DFT results

With MACE-MPA-0+D3(BJ) (machine-learned potential), we obtain for Li<sub>4</sub>TeSeO<sub>8</sub> in Amm2 (under biaxial strain of -3% in the (001) plane) a volume of 11 Å^3/atom.
In the lab, AgNO3 (Pbca) shows a volume of 12.97 Å³/atom (diffraction). With DFT-PBEsol, we obtain for AgNO<sub>3</sub> in R-3c a volume of 13 Å^3/atom.
Calculations on ordered CoSi<sub>0.25</sub>Ge<sub>0.75</sub> in Pm with PET-OMat-S (machine-learned potential) yield a volume of 13 Å^3/atom.
With DFT-PBE, we obtain for CsBiZr<sub>2</sub>O<sub>6</sub> in P4/mmm a volume of 15 Å^3/atom.
Calculations on AlB<sub>3</sub>N<sub>4</sub> in Pmm2 (1.5 GPa) with PET-OMAD-S+D3(BJ) (machine-learned potential) yield a volume of 9 Å^3/atom.
With PET-OMat-S (machine-learned potential), we obtain for Ti<sub>4</sub>ZnSnC<sub>2</sub> in P-6m2 a volume of 14 Å^3/atom.
With DFT-PBEsol, we obtain for Ga<sub>3</sub>SbN<sub>4</sub> in Amm2 a volume of 13 Å^3/atom.
Calculations on In4P2AsSb in I-42m with PET-OMat-S (machine-learned potential) yield a volume of 30 Å^3/atom.
Calculations on HfV in P-6m2 with MACE-MPA-0 (machine-learned potential) yield a volume of 18 Å^3/atom.
Calculations on ordered Ge<sub>0.75</sub>Sn<sub>0.25</sub> in P-4m2 (-2.4% uniaxial deformation along [110]) with PET-OMAD-S (machine-learned potential) yield a volume of 25 Å^3/atom.
Calculations on ScAlTa<sub>2</sub>O<sub>8</sub> in P2 with SevenNet-l3i5 (machine-learned potential) yield a volume of 11 Å^3/atom.
Calculations on Hf<sub>2</sub>NbO<sub>6</sub> in P-3m1 with MACE-MPA-0 (machine-learned potential) yield a volume of 11 Å^3/atom.